Calculated properties

DFT (r2SCAN) gives a (010)-oriented surface of orthorhombic Ba4SbS2 [Cmcm] (14.6 Å thin film) a vacuum work function of 2.20 eV.

DFT (r2SCAN) predicts that monoclinic Gd2O3 has a largest local spin magnetic moment μ_spin of 6.754 Bohr magnetons.

hybrid DFT (HSE06) gives a (001) slab of RhTa (film thickness ca. 11 Å, {0001} surface in the underlying hexagonal setting, Cu substitution at the outermost Rh positions) (remark: doubtful: the cells may differ in a second way, such as a distortion that only some of them made, so their differences needn't come from the stated change) a N(E) within ~0.2 eV of E_F of 0.763 states/eV per atom.

PET-OMat-S (machine-learned potential) gives neutral antisite Sn on the Rh sublattice (SnRh) in orthorhombic SnPdPtRh [Pmmm] (vs. pure elements, 32 atoms/cell) an E_f of 0.26 eV.

DFT-PBEsol gives a (100) slab of Ir2Mg2Sr (thickness ≈ 11 Å, indices referred to the ordered cell, Ru substituted for the outermost Ir) a mean distance to the closest neighbouring atom of 2.630 Å, a thickness d from the bottommost to the topmost atom of 8.712 Å and a nearest-neighbour separation between a substitutional atom and the host film of 2.621 Å.

DFT-PBEsol gives the (100) surface of Ag5F3Br2 [C2/m] (20.6 Å film) a mean distance to the closest neighbouring atom of 2.441 Å, a film thickness measured between the outermost atomic centers of 19.00 Å and a shortest interatomic contact of 2.259 Å.

PET-MAD-S 1.6 (machine-learned potential) gives tetragonal ordered Zr0.2Ti0.8 [I4/m] a formation energy of 0.08 eV atom⁻¹.

HSE06+D3(BJ) predicts that a substitutional As impurity at the S site (As_S) (site 4 of 4) in trigonal Sn3VS4Te4 [P3m1] (1 of 12 replaced) has a N(E) within ~0.4 eV of E_F of 0.253 states/eV per atom, a spin polarisation near the Fermi level of 16.52 %, a cell spin magnetic moment of 4.567 Bohr magnetons and a largest local spin magnetic moment μ_spin of 1.921 Bohr magnetons.

DFT-PBEsol gives a substitutional N impurity at the S site (NS) in cubic Cu3AsS4 [P-43m] (1 of 16 replaced) a N(E) within ~0.4 eV of E_F of 0.444 states/eV per atom.

DFT (r2SCAN) predicts that a (010)-oriented surface of laurionite-type SrHOI (4.2 Å thin film) has an electron affinity χ of 1.60 eV.

DFT (r2SCAN) gives a substitutional Si impurity at the Ga site (SiGa) (site 2 of 5) in monoclinic Al2Ga5Sb7 [Cm] (1 of 15 replaced) a unit cell dimension a of 7.535 Å, a b-axis lattice constant of 4.375 Å, a c lattice constant of 24.90 Å, an average distance from the impurity site to the 4 nearest atoms of 2.642 Å and a per-atom volume change ΔV/V_0 of 0.588 %.

SevenNet-0 (machine-learned potential) gives orthorhombic NaHF2 [Pnnm] a mean atomic volume of 11.6 Å^3/atom. In the lab, NaHF2 (R-3m) shows a volume of 11.98 Å³/atom (diffraction).

DFT-PBEsol gives a (001)-oriented surface of orthorhombic Al2AuMg8 [Immm] (14.3 Å thin film) a vacuum work function of 3.97 eV.

DFT-PBEsol predicts that a (001)-oriented surface of tetragonal TlIO4 [I41/a] (12.6 Å thin film) has an E_surf of 0.14 J/m2.

WC gives a (010) slab of In5Ag (around 13 Å in thickness) (remark: doubtful) a N(E) within ~0.2 eV of E_F of 0.398 states/eV per atom.

DFT (r2SCAN) gives M'-TaLuO4 a density ρ of 9.718 g/cm^3, a mean distance to the closest neighbouring atom of 1.972 Å, a unit cell dimension a of 5.068 Å, a b-axis lattice constant of 5.423 Å, a c lattice constant of 5.252 Å and a conventional unit cell angle β of 96.15 °. When TaLuO4 (P2/c) is measured, a = 5.237, b = 5.424, c = 5.058 Å (M'-type fergusonite, P2/a, ceramic, P2/a setting, powder XRD, on the paper's own axes). When TaLuO4 (phase not stated) is measured, the density is 9.75 g/cm³.

hybrid DFT (HSE06) gives Ta substituting for Ge in GeBi2Te4 [R-3m] (1 in 4) a calculated width of the largest electronic gap close to E_F of 0.448 eV, a calculated energy separation between the highest filled and lowest empty states of 0.091 eV, a cell spin magnetic moment of 3 Bohr magnetons and a largest local spin magnetic moment μ_spin of 1.825 Bohr magnetons. When undoped GeBi2Te4 (R-3m) is measured, the band gap is 0.2 eV (0 K).

hybrid DFT (HSE06) predicts that a substitutional Hg impurity at the Ag site (HgAg) (5-fold site) in tetragonal Ag6SiSO8 [I41/amd] (1 of 12 replaced) (remark: doubtful: it includes the strain energy of another functional's geometry) has an energy of substitution of 0.49 eV.

r²SCAN+D3(BJ)-ATM predicts that the (10-10) surface of CuS2 [R-3m] (8.4 Å film) (remark: doubtful: the cells may differ in a second way, such as a distortion that only some of them made, so their differences needn't come from the stated change) has a N(E) within ~0.2 eV of E_F of 0.349 states/eV per atom.

DFT (LDA) gives a neutral Al monovacancy (VAl) in hexagonal Al3RuTi2 [P63/mmc] (36-atom host supercell) a N(E) within ~0.4 eV of E_F of 1.002 states/eV per atom.

rev-vdW-DF2 gives tetragonal Ca2SrBaSb2O [I4mm] a calculated width of the largest electronic gap close to E_F of 0.608 eV and a calculated energy separation between the highest filled and lowest empty states of 0.608 eV.

evGW0@r²SCAN gives monoclinic VBa2PO7 [Cm] a calculated width of the largest electronic gap close to E_F of 7.089 eV and a calculated energy separation between the highest filled and lowest empty states of 7.089 eV.

DFT (r2SCAN) gives a substitutional Cd impurity at the In site (CdIn) in rhombohedral InTl2YBr6 [R3] (1 of 4 replaced) a cell spin magnetic moment of 1 Bohr magnetons and a largest local spin magnetic moment μ_spin of 0.474 Bohr magnetons.

hybrid DFT (HSE06) gives orthorhombic Al3PtCa [Fmm2] a θ_D from the mean sound velocity of 314.7 K.

PET-MAD-S 1.6 (machine-learned potential) predicts that ScTiIr [P-62m] has a Hill shear modulus of 26.87 GPa, a VRH Young's modulus of 74.89 GPa, an elastic modulus C11 of 145.1 GPa, an elastic modulus C12 of 115.9 GPa, an elastic modulus C13 of 92.69 GPa and an elastic modulus C33 of 163.8 GPa.

PET-OMAD-S (machine-learned potential) gives a substitutional C impurity at the B site (CB) (next to 2 B) in orthorhombic RhW3B3 [Cmcm] (1 of 18 replaced) an energy of substitution of 2.32 eV.

hybrid DFT (HSE06) gives the (101) surface of NiCuIn4 [P4/mmm] (7.1 Å film) (remark: doubtful: it includes the strain energy of another functional's geometry) an E_surf of 0.86 J/m2.

hybrid DFT (HSE06) gives a (010) slab of ZnHf2Si (thickness ≈ 9 Å, indices referred to the ordered cell, Ga substituted for the outermost Zn) a N(E) within ~0.2 eV of E_F of 0.471 states/eV per atom.

r²SCAN+SOC predicts that a substitutional Nb impurity at the Mo site (NbMo) (site 3 of 3) in monoclinic Mo3WS2Te6 [Pm] (1 of 6 replaced) has a N(E) within ~0.4 eV of E_F of 0.290 states/eV per atom.

PBEsol+DMFT predicts that the (110) surface of RhNi4Cu4 [I4/mmm] (10.7 Å film) has a largest long-lived d-shell local moment in the paramagnetic state of 0.599 Bohr magnetons, a largest instantaneous d-shell magnetic moment of 1.171 Bohr magnetons and a quasiparticle mass renormalization of 2.070.

DFT-PBEsol predicts that Bi substituting for P in ZnSiPAs [I212121] (1 in 8) has an energy of substitution of 1.66 eV.

DFT (r2SCAN) predicts that a (010)-oriented surface of monoclinic ordered In0.25Al0.75Sb [Cm] (6.6 Å thin film) has an electron affinity χ of 4.73 eV.